DFT results

According to DFT-PBEsol, a Ta dopant on a Hf site in dihafnium sulfide (Hf2S) (P63/mmc) (1 of 16 replaced) has a DOS within ~0.4 eV of E_F of 0.495 states/eV per atom.

At the PBE+D3(BJ) level, a neutral Te-site vacancy in Hf2Se3Te (P3m1) (24-atom supercell) shows a DOS within ~0.4 eV of E_F of 0.328 states/eV per atom.

According to DFT-PBEsol, Si2Ge3C7 (Cm) has a DOS within ~0.4 eV of E_F of 0.135 states/eV per atom.

According to WC, lanthanum orthoferrite (LaFeO3) (R-3c) has a DOS within ~0.4 eV of E_F of 0.534 states/eV per atom, a spin polarization P close to the Fermi level of -61.19 % and a maximum atom-resolved spin moment of 2.524 Bohr magnetons. Experimentally, LaFeO3 (orthorhombic perovskite, Pnma) has an ordered moment of 4.6 μB (for Fe).

According to r2SCAN+rVV10, Bi2RuFeO6 (R3) (remark: not the ground state) has a DOS within ~0.4 eV of E_F of 0.479 states/eV per atom, a spin polarization P close to the Fermi level of 31.56 % and a maximum atom-resolved spin moment of 3.730 Bohr magnetons.

At the GFN1-xTB (tight binding) level, an In dopant on a Ge site (site 3 of 6) in Ge6SiC (P3m1) (1 of 24 replaced) shows a DOS within ~0.4 eV of E_F of 0.220 states/eV per atom.

According to r2SCAN+rVV10, Hf2NbTi5Si8 (Pmm2) has a DOS within ~0.4 eV of E_F of 0.515 states/eV per atom.

At the DFT-PBEsol level, Zr6C5N (P-31m) shows a DOS within ~0.4 eV of E_F of 0.265 states/eV per atom, a G_VRH of 139.5 GPa, a Hill-averaged Young's modulus of 349.9 GPa and a maximum zone-centre phonon frequency ω_max of the modelled cell of 673.9 1/cm.

At the DFT-PBE level, PtTe (R-3m) shows a DOS within ~0.4 eV of E_F of 0.461 states/eV per atom.

At the LDA (VWN) level, TiVSi4 (P21/m) shows a DOS within ~0.4 eV of E_F of 0.501 states/eV per atom.

At the DFT (LDA) level, P substituting for Se in PdTeSe (P3m1) (25% P) shows a DOS within ~0.4 eV of E_F of 0.394 states/eV per atom.

At the DFT-PBEsol level, a Ga dopant on a Si site (next to 2 Ge, 1 Ni and 5 Pt) in Pt3NiGeSi3 (Pm) (1 of 12 replaced) shows a DOS within ~0.4 eV of E_F of 0.264 states/eV per atom.

According to DFT-PBEsol, an Au dopant on an Ag site in α′-Ag3In (1 of 24 replaced) (remark: doubtful) has a DOS within ~0.4 eV of E_F of 0.313 states/eV per atom.

At the rev-vdW-DF2 level, a P dopant on a Se site (site 2 of 4) in 4Hc-tantalum diselenide (1 of 24 replaced) shows a DOS within ~0.4 eV of E_F of 0.647 states/eV per atom.

According to DFT-PBEsol, Ru substituting for Co in Fe2CoNi (Pmmm) (12.5% Ru) has a DOS within ~0.4 eV of E_F of 1.203 states/eV per atom, a spin polarization P close to the Fermi level of -13.88 %, a M_tot per cell of 51.9 Bohr magnetons and a maximum atom-resolved spin moment of 2.403 Bohr magnetons.

At the DFT-PBEsol level, a Pb dopant on a Sb site in cuprostibite (dicopper antimonide) (1 of 8 replaced) shows a DOS within ~0.4 eV of E_F of 0.295 states/eV per atom.

According to DFT-PBEsol, a Pt dopant on a Cu site in L10 NiCu (1 of 16 replaced) (remark: doubtful) has a DOS within ~0.4 eV of E_F of 1.163 states/eV per atom and a spin polarization P close to the Fermi level of -24.84 %.

At the DFT-r2SCAN level, a Ta dopant on a Ti site in titanium monosilicide (TiSi) (Cmmm) (1 of 16 replaced) shows a DOS within ~0.4 eV of E_F of 0.544 states/eV per atom.

At the DFT-PBEsol level, double perovskite Ba2MnMoO6 (Fm-3m) shows a DOS within ~0.4 eV of E_F of 0.339 states/eV per atom, a spin polarization P close to the Fermi level of 5.23 % and a maximum atom-resolved spin moment of 3.628 Bohr magnetons. In the lab, Ba2MnMoO6 (Fm-3m) shows an ordered moment of 3.87 μB (for Mn, 1.5 K, neutron powder diffraction).

At the vdW-DF level, NbWSe2Te2 (P3m1) shows a DOS within ~0.4 eV of E_F of 0.446 states/eV per atom.

According to r2SCAN+D3(BJ), Ta3NbS8 (P-3m1) has a DOS within ~0.4 eV of E_F of 0.465 states/eV per atom.

According to optB86b-vdW, a Zn dopant on an Al site (site 2 of 3) in Ru8CuAl7 (I4/mmm) (1 of 14 replaced) has a DOS within ~0.4 eV of E_F of 0.865 states/eV per atom.

According to DFT-PBEsol, a neutral Y-on-Nb antisite in YNbB4 (Pmmm) (24-atom cell) has a DOS within ~0.4 eV of E_F of 0.162 states/eV per atom.

According to rSCAN, a Hf dopant on a Zr site in ZrTiSi2 (Pmn21) (25% Hf-doped, at a (001) biaxial strain of -3% (ordered structure's axes)) has a DOS within ~0.4 eV of E_F of 0.318 states/eV per atom.